Compound  Space group  Functional  Result  expt.
L12 TiRh3  -  revTPSS  a-axis lattice constant 3.805 Å  a = 3.845 Å (AuCu3 type)
rhombohedral bismuth  -  OFR2  a-axis lattice constant 4.520 Å; cell parameter along the c axis 11.746 Å  a = 4.55, c = 11.86 Å (trigonal)
Sr-åkermanite (strontium magnesium disilicate)  -  r²SCAN+D4  a-axis lattice constant 7.992 Å; cell parameter along the c axis 5.148 Å  a = 8.011, c = 5.164 Å (295 K, powder XRD)
gamma-CuTi-type TiAg  -  PBE+D3  a-axis lattice constant 2.870 Å; cell parameter along the c axis 8.060 Å  a = 2.903 Å
zinc-blende cadmium selenide  -  revTPSS  a-axis lattice constant 6.143 Å  a = 6.05 Å (sphalerite, 298 K)
scheelite-type zirconium germanate  -  r²SCAN0  a-axis lattice constant 4.842 Å; cell parameter along the c axis 10.512 Å  a = 4.87, c = 10.57 Å (scheelite type)
Na6Si3OS8  P21/c  vdW-DF-cx  a-axis lattice constant 6.802 Å; unit-cell parameter b 14.392 Å; cell parameter along the c axis 17.459 Å; interaxial angle β 112.76 deg  -
iridarsenite (iridium diarsenide)  -  GGA-PBEsol  a-axis lattice constant 6.062 Å; unit-cell parameter b 6.078 Å; cell parameter along the c axis 6.171 Å; interaxial angle β 113.15 deg  a = 6.055, b = 6.072, c = 6.159 Å (powder, on the paper's own axes)